{"formula": "BaAlGaO3H2", "sg": "P-62c", "case": "on the lattice of BaAlGaO3F2", "xc": "PBE0@PBE", "calculated band gap [eV]": 4.6}
{"formula": "3C-SiC", "sg": "F-43m, #216", "case": "at 6 GPa", "measured": "SiC (F-43m) at ambient pressure: band gap = 2.42 eV (2 K)", "xc": "r2SCAN meta-GGA", "calculated band gap [eV]": 1.7}
{"formula": "ZnIn2SnO6", "sg": "P-6m2, #187", "case": "at 15 GPa", "xc": "GGA-PBE", "calculated band gap [eV]": 0.0}
{"formula": "LaYS3", "sg": "P3m1, #156", "case": "+1% uniaxial strain along [11-20], other dimensions held", "measured": "unstrained LaYS3 (P21/m): band gap = 2.0 eV (at an unstated temperature)", "xc": "GW (G0W0@PBE)", "calculated band gap [eV]": 3.1}
{"formula": "HfZrTiN3", "sg": "P-6m2, #187", "case": "+0.5% biaxial strain in the (0001) plane", "xc": "DFT-LDA", "calculated band gap [eV]": 0.0}
{"formula": "NaBr", "sg": "Pm-3m", "case": "on the lattice of NaCl", "measured": "unstrained NaBr (rock-salt, Fm-3m): band gap = 7.5 eV (approximate)", "xc": "HSE06@PBE", "calculated band gap [eV]": 4.5}
{"formula": "CLYC (Cs2LiYCl6)", "case": "+0.5% biaxial strain in the (110) plane", "measured": "unstrained Cs2LiYCl6 (Fm-3m): band gap = 7.5 eV (estimate from optical spectroscopy)", "xc": "HSE06@PBE", "calculated band gap [eV]": 6.5}
{"formula": "LuAlO3", "sg": "I4/mcm, #140", "xc": "WC", "calculated band gap [eV]": 4.0}